[r2SCAN meta-GGA] tetragonal CaHf₂Ir₂ (100) [No. 139], 8.8 Å thick: density of electronic states g(E) within roughly 0.2 eV on either side of the Fermi level = 0.792 states/eV per atom
[r2SCAN meta-GGA] hexagonal ZrRhAs [No. 189] (remark: without LO-TO splitting): highest-frequency Γ mode without LO–TO splitting = 254 cm⁻¹
[HISS] A15 Nb₃Al [No. 223]: calculated energy gap = 0.0 eV [lab value: band gap 0 eV (a metal, no gap)]
[HSE06 hybrid DFT] V4AlC2P [P-6m2], (11-20) surface, 4.4 Å film: density of electronic states g(E) within roughly 0.2 eV on either side of the Fermi level = 0.336 states/eV per atom
[PBEsol+DMFT] rhombohedral CoCu₂Al₂ [No. 160], Si at the Al position (next to 9 Al and 3 Co), 1/14 substitution: largest lasting magnetic moment of any d shell in the paramagnetic regime = 0.478 Bohr magnetons, largest unscreened (instantaneous) d-shell local moment = 1.503 Bohr magnetons
[PET-OMat-S (machine-learned potential)] orthorhombic Ca₅Zn₃ [No. 69], Cu at the Zn position (8-fold site), 1/12 substitution: energy of substitution = 0.4 eV
[DFT-LDA] monoclinic K₂SrCd₂O₄ (010) [No. 12], 5.6 Å thick: ionization potential = 4.2 eV
[r2SCAN meta-GGA] Pb4Sn2Se5Te [P3m1]: a-axis lattice constant = 4.369 angstrom, unit-cell parameter c = 21.65 angstrom
[DFT (PBEsol)] monoclinic K₂N₂F (010) [No. 12], 7.6 Å thick: work function Φ = 1.2 eV
[PET-OMAD-S (machine-learned potential)] kesterite Cu2ZnGeS4 [I-4], Ga substituting for Zn, 1 in 4: energy of substitution = 0.6 eV
[rVV10] Sn3PtS6Se2 [P3m1], Sb substituting for Se (next to 3 Pt), 1 in 6: energy of substitution = 0.7 eV
[r2SCAN+rVV10] orthorhombic K₈Au₂TeCl₅ [No. 42], near pair: calculated maximum gap around the Fermi energy = 1.700 eV, calculated occupied-unoccupied gap = 1.700 eV
[WC] orthorhombic YScPd (001) [No. 62], 12.5 Å thick: work function Φ = 2.1 eV
[HSE06 hybrid DFT] monoclinic Ca₂Pt₂In₃Sn [No. 8], Zr at the Ca position (next to 8 In, 3 Pt and 2 Sn), 1/8 substitution: density of electronic states g(E) within roughly 0.4 eV on either side of the Fermi level = 0.304 states/eV per atom
[Hartree-Fock] orthorhombic LaTaO₄, Pd at the Ta position, 25% Pd-doped (remark: doubtful): total spin moment m_s of the cell = 1 Bohr magnetons
[HSE12s] rhombohedral AuCoO₂ [No. 166]: calculated smallest direct gap = 2.812 eV
[HSE06 hybrid DFT] Cu8Al [I4/mmm], (110) surface, 10.8 Å film: work function Φ = 4.2 eV
[HSE06 hybrid DFT] Ta3IrRh2 [P4/mmm], neutral Rh-on-Ta antisite (next to 8 Rh and 4 Ta), 24-atom cell, from the pure elements (remark: doubtful: it includes the strain energy of another functional's geometry): ΔE_f = -0.3 eV
[DFT (PBEsol)] Hg2InSe [C2/m]: formation energy from the elements = -0.2 eV per atom
[r2SCAN meta-GGA] monoclinic MgHg₆Te₇ [No. 8], Se at the Te position (site 7 of 7), 1/21 substitution: a-axis lattice constant = 8.016 angstrom, cell parameter along the b axis = 4.628 angstrom, unit-cell parameter c = 26.53 angstrom, ⟨d_NN⟩ (dopant site, 4-fold coordination) = 2.716 angstrom, relative change in mean atomic volume = -0.847 %
[r2SCAN+D4] monoclinic Cd₅B₃O₉Cl [No. 8], neutral vacancy on the B sublattice (site 2 of 2), supercell size: 36 atoms: total spin moment m_s of the cell = 1 Bohr magnetons, maximum site-projected spin moment = 0.366 Bohr magnetons
[vdW-DF2] TiCo2P2 [P-3m1], Fe substituting for Co, 25% Fe: density of electronic states g(E) within roughly 0.4 eV on either side of the Fermi level = 0.914 states/eV per atom
[rVV10] rhombohedral ZnInAsSe (112̄0) [No. 160], 16.7 Å thick: electron affinity χ = 4.6 eV
[DFT-LDA] monoclinic RuOsTe₄ [No. 10]: electron effective mass m* = 0.67 m_e
[r2SCAN+SOC] monoclinic Nb₆Mo₅Rh [No. 12], neutral antisite Rh on the Mo sublattice (site 2 of 3), 24-site supercell, all Δμ = 0 relative to the elemental phases (remark: doubtful: it includes the strain energy of another functional's geometry): ΔE_f = -0.6 eV
[r2SCAN meta-GGA] tetragonal KLiCrO₄ [No. 82] (remark: doubtful): reciprocal of the direction-averaged inverse hole effective mass = 5.667 m_e
[EAM (force field)] orthorhombic MgPd₆Ag₅ [No. 65] (remark: doubtful: it relaxed to a cell whose proportions differ from the given one's by over 8%): lowest zone-center optical phonon frequency (negative if imaginary) = 79.12 cm⁻¹
[PBEsol+DMFT] cubic TaMn₄Ga [No. 216]: largest lasting magnetic moment of any d shell in the paramagnetic regime = 0.790 Bohr magnetons, largest unscreened (instantaneous) d-shell local moment = 2.134 Bohr magnetons
[HSE06 hybrid DFT] triclinic Sr₂CrN₃ (001) [No. 2], 18.1 Å thick: calculated energy gap = 2.1 eV
[r2SCAN meta-GGA] rhombohedral Nb₂WMo₄ [No. 160], Ta at the Nb position (site 1 of 2), 1/8 substitution: energy of substitution = -0.1 eV
[vdW-DF2] hexagonal Co₄NiCu [No. 174], Zn at the Cu position, 1/6 substitution (remark: doubtful): total spin moment m_s of the cell = 40.53 Bohr magnetons
[r2SCAN+SOC] Nb3WVC5 [R3m], neutral C vacancy (site 5 of 5), 40-atom cell, from the pure elements (remark: doubtful: it includes the strain energy of another functional's geometry): ΔE_f = -0.5 eV